Within DFT (PBEsol), orthorhombic Hf₃Zn (space group Pmm2, #25) is found to have a ρ_calc of 12.70 g/cm^3, a mean nearest-neighbour distance of 2.964 Å, an a-axis lattice constant of 3.030 Å, a unit-cell edge length b of 4.964 Å, a length of lattice vector c of 5.222 Å and a mean distance between the hafnium site and the 12 closest atoms of 3.030 Å.
SnSi3 (space group P-4m2) (+0.75% uniaxial strain along [110]) was studied in DFT (PBE), where its a-axis lattice constant equals 4.072 Å, its length of lattice vector c equals 5.778 Å, its ρ_calc equals 3.519 g/cm^3, its mean nearest-neighbour distance equals 2.457 Å, its distance from silicon to the closest atom in its first coordination shell equals 2.415 Å and its largest Si–ligand distance in the first coordination shell equals 2.584 Å.
Within DFT (PBE), orthorhombic Mg₁₄SiBi (space group Amm2, #38) ((001)-plane biaxial strain: -0.75%) is found to have a volume of 22.5 Å^3/atom.
Within PET-OMat-S (machine-learned potential), brookite TiO2 (space group Pbca) (-3% biaxial strain in the (001) plane) is found to have a volume of 10.7 Å^3/atom. When unstrained TiO2 (Pbca) is measured, the volume is 10.72 Å³/atom (diffraction).
orthorhombic Cu₂InAlO₄ (space group Imm2, #44) ((100)-plane biaxial strain: +1%) was studied in DFT (PBE), where its energy relative to the unstrained structure equals 2.339 meV/atom and its mean biaxial stress (tension positive) equals 3.246 GPa.
Within PBE+U, rhombohedral Sr₃CoMnO₆ (space group R3̄c, #167) is found to have an a-axis lattice constant of 9.618 Å and a length of lattice vector c of 10.87 Å.
Within rev-vdW-DF2, 1T-TaSe₂ (space group P3̄m1, #164) ((0001)-plane biaxial strain: +2%) is found to have a volume of 22.4 Å^3/atom. In experiments on unstrained TaSe2 (P63/mmc), the volume is 21.67 Å³/atom (diffraction).
Within MACE-MPA-0 (machine-learned potential), NbTi3Si2Ge2 (space group Pmmm) is found to have a volume of 15.8 Å^3/atom.
Within DFT-LDA, trigonal InBP₂ (space group P3m1, #156) (under uniaxial strain of +2% in the [0001] direction) is found to have a density of electronic states g(E) within roughly 0.2 eV on either side of the Fermi level of 0.142 states/eV per atom.
TiRu2Cu (space group P4/mmm) was studied in PET-MAD-S 1.6 (machine-learned potential), where its incompressibility equals 191 GPa.
Within DFT-LDA, cubic MnFePt₆ (space group Fm3̄m, #225) (remark: not the ground state; doubtful: it includes the strain energy of another functional's geometry) is found to have a formation energy from the elements of -0.17 eV per atom.
Within DFT (PBE), YSc2AlN4 (space group I4/mmm) is found to have a calculated bandgap energy of 0.42 eV.